DFT results

According to vdW-DF-cx, fluorite TiO2 has an incompressibility of 264 GPa. In experiments on TiO2 (rutile, P42/mnm), the bulk modulus is 222 GPa (298 K).
According to PBE, C2 Ti1 V1 (R-3m) has a near-Fermi-level density of states (DOS, window half-width ≈ 0.2 eV) of 0.423 states/eV per atom and a Fermi velocity averaged over the Fermi surface of 4.039 10⁵ m/s.
At the MACE-MPA-0 (machine-learned potential) level, Co3 Ni2 Si10 (R-3m) (-1.6% equibiaxial strain in (11-20)) shows a strain energy of 6.845 meV per atom and a mean in-plane normal stress in the tension-positive convention of -5.384 GPa.
According to PBEsol, Mg4Cd3O7 (R-3m) (remark: doubtful: it includes the strain energy of another functional's geometry) has an E_f of -1.99 eV/atom.
According to MACE-MPA-0+D3(BJ) (machine-learned potential), Ga2 In1 O6 Sc1 (P-3m1) (-1% equibiaxial strain in (10-10)) has a strain energy of 1.826 meV per atom and a mean in-plane normal stress in the tension-positive convention of -2.578 GPa.
According to PBE, K2AgFeF6 (Fm-3m) (+1% uniaxial strain along [111]) (remark: not the ground state) has a largest on-site spin moment of 4.093 μB, a strain energy of 0.675 meV per atom and a uniaxial stress (+ tensile, − compressive) of 0.152 GPa.
According to MACE-MPA-0 (machine-learned potential), CsCl-type NiSi has an E_f of -0.28 eV/atom. Measurements on NiSi (Pnma) find a formation enthalpy of -0.447 eV/atom (298 K).
At the PBE level, K6 Nb1 Se16 Ta1 (C2) (+2% equibiaxial strain in (001)) shows an a-axis lattice constant of 13.69 angstrom, a b-axis lattice constant of 8.765 angstrom, a unit-cell edge length c of 13.13 angstrom, a density ρ of 3.802 g/cm³, an average distance from each atom to its closest neighbor of 2.651 angstrom and a shortest center-to-vertex distance in the Nb coordination polyhedron of 2.667 angstrom.
At the r2SCAN level, SnWO5 (Cc) (at 2 GPa) shows a longest Sn bond length in the first coordination shell of 2.229 angstrom and a dilatation ΔV/V of -1.694 %.
At the PBEsol level, Ga4 In1 N5 (I-4m2) shows a density ρ of 6.356 g/cm³, an average distance from each atom to its closest neighbor of 1.972 angstrom, an a-axis lattice constant of 3.240 angstrom, a unit-cell edge length c of 23.09 angstrom and an average N-site bond length (4 nearest neighbors) of 1.991 angstrom.
According to PBE, Mg1 Se2 Zn1 (P3m1) (+2.25% [11-20] uniaxial strain) has a wavenumber of the lowest-lying optical phonon at the Brillouin zone centre (negative if imaginary) of 53.42 cm-1, an average high-frequency dielectric constant of 5.893 and a mean long-wavelength refractive index of 2.428.
At the PBEsol level, Ba1 Ca1 O6 Ti2 (Pm) (under 4 GPa pressure) shows a V/N of 11.8 Å³/atom.
According to PBE+D3(BJ), CdI2-type MgI2 (P-3m1) (-1% equibiaxial strain in (0001)) has a V/N of 33.0 Å³/atom. When unstrained MgI2 (P-3m1) is measured, the volume is 34.18 Å³/atom (150 K, diffraction).
At the rSCAN level, thenardite (Na2SO4) (Fddd) (+3% biaxial (001) strain at constant perpendicular cell length) (remark: doubtful) shows a directionally averaged hole effective mass (harmonic mean) of 6.874 m_0.
At the PET-OMat-S (machine-learned potential) level, ZrSn3S8 (R-3m) (+1.6% uniaxial strain along [0001]) shows a wavenumber of the lowest-lying optical phonon at the Brillouin zone centre (negative if imaginary) of 29.56 cm-1.
According to PBE, Li6 Pb1 Sc1 (R-3m) (remark: without LO-TO splitting) has a maximum zone-center phonon frequency (no LO-TO splitting) of 364 cm-1.
At the PBE0@PBE level, InAlP2 (P-4m2) shows a calculated VBM–CBM gap of 2.90 eV. Experimentally, Al0.5In0.5P (alloy, F-43m) has a smallest direct gap of 2.69 eV (film, 5 K).
At the PBEsol level, B1 In3 N4 (Pm) shows a density ρ of 6.712 g/cm³, an average distance from each atom to its closest neighbor of 1.871 angstrom, an a-axis lattice constant of 5.313 angstrom, a b-axis lattice constant of 3.333 angstrom, a unit-cell edge length c of 11.49 angstrom and a conventional unit-cell parameter β of 91.12 degrees.
According to PBEsol, Nb1 O6 Sr2 Ti1 (P4/mmm) has a wavenumber of the lowest-lying optical phonon at the Brillouin zone centre (negative if imaginary) of 87.57 cm-1.
According to HSE06, wurtzite InN has a calculated smallest valence-to-conduction band gap at the same k-point of 0.567 eV. In experiments on InN (P63mc), the band gap is 0.68 eV (300 K, direct).
At the r2SCAN level, wurtzite AlSb shows a V/N of 29.6 Å³/atom. Experiment gives AlSb (F-43m) a volume of 28.86 Å³/atom (diffraction).
At the MACE-MPA-0 (machine-learned potential) level, Ge1 Hf1 Ni1 (F-43m) (remark: without LO-TO splitting) shows a maximum zone-center phonon frequency (no LO-TO splitting) of 221 cm-1.
According to r2SCAN, Fe9 Ni3 O16 (Pmm2) has a largest on-site spin moment of 4.070 μB.
According to PBEsol, Bi1 Fe6 Ga1 (P-6m2) (opposite spins on successive (0001) layers) has a V/N of 12.7 Å³/atom.